Simulation summary

crystal & space group & method & remark & calculated Eg [eV] & measured \\
\hline
CaCd2Sb2 & P-3m1 & G0W0 with spin-orbit coupling & - & 0.64 & - \\
cinnabar-type HgO & - & HSE06 & - & 2.54 & HgO (Pnma): band gap 2.19 eV (powder, photoconductivity) \\
AlIn4LiSe3S5 & R3m & HSE06 & - & 1.42 & - \\
Nb3Ta3Ce2Se6S6 & P-62m & HSE06 & - & 0.64 & - \\
Nb2Ta2SrO6 & P4/mmm & r2SCAN & - & 0.00 & - \\
CoNaGe2O6 & Cm & r2SCAN & - & 2.59 & - \\
HgMg3Sb8 & C222 & HSE06 & - & 0.93 & - \\
SnCd5Li6Sb4 & P1 & HSE06 & - & 0.91 & - \\
In3Te4 & R-3m & r²SCAN+rVV10 & - & 0.00 & - \\
cubic spinel In2ZnS4 & - & HSE06 & - & 2.39 & band gap 2.4 eV (spinel, 80 K, photoluminescence and resonant Raman) \\
Ge3AsTe3 & R3m & HSE06 & - & 0.39 & - \\
Bi2SnCs5P & P21/c & r²SCAN+rVV10 & - & 0.69 & - \\
TaTiNdO6 & Pna21 & HSE06 & 4f levels left out & 4.72 & - \\
Cd3Sb2O8 & C2/m & HSE06 & - & 2.54 & - \\
Nb5Ba3O14N & P1 & r²SCANh & - & 2.29 & - \\
K2MgSiO4 & Pca21 & HSE06 & - & 5.99 & - \\
As3Te2 & R-3m & vdW-DF3-opt2 & - & 0.00 & - \\
Cd5Hg3As4Br4 & Pmm2 & HSE06 & - & 1.91 & - \\
LiGe3N4 & Pca21 & r²SCAN+rVV10 & - & 2.85 & - \\
SiTe & P213 & HSE06 with spin-orbit coupling & - & 0.43 & SiTe (amorphous): optical gap 1.24 eV (mobility edge to mobility edge transition, pump-probe reflectivity) \\
GaInMgTe2Se2 & C2 & HSE06 & - & 1.99 & - \\
TiHfBa2O6 & Fm-3m & G0W0 with spin-orbit coupling & - & 4.32 & BaHf0.5Ti0.5O3 (alloy, amorphous): optical gap 4.6 eV (film, spectroscopic ellipsometry) \\
SrLa2O4 & I-42d & HSE06 & - & 5.36 & - \\
SnS2 & Fd-3m & HSE06 & - & 2.07 & SnS2 (P-3m1): band gap 2.1 eV (n-type) \\
VLiO3 & R3c & an optimally tuned hybrid & - & 3.97 & VLiO3 (C2/c): band gap 3.1 eV (powder, 295 K, diffuse reflectance) \\
ZrSnO4 & Pmmm & HSE06 & - & 3.66 & - \\
LiGeTaO5 & P21/c & HSE06 & - & 5.66 & - \\
cubic CdSe & F-43m & HSE06 & - & 1.48 & band gap 1.7 eV (zincblende, 300 K) \\
calcite-type InBO3 & R-3c & HSE06 & - & 4.70 & band gap 5.4 eV (powder) \\
Al11O15N & P1 & r²SCANh & - & 5.97 & - \\
ZnCdMgAs2 & I41/acd & HSE06 & - & 1.08 & - \\
ThC2N4 & Fddd & HSE06 & - & 4.47 & - \\